Benchmark for Tm2S3 (P21/m)

Density: calculated: DFT (r2SCAN) 6.52 g/cm³ | lab: 6.27 g/cm³ (Ho2S3 type)
Volume: calculated: DFT (r2SCAN) 22.1 Å³/atom | lab: 22.46 Å³/atom (diffraction)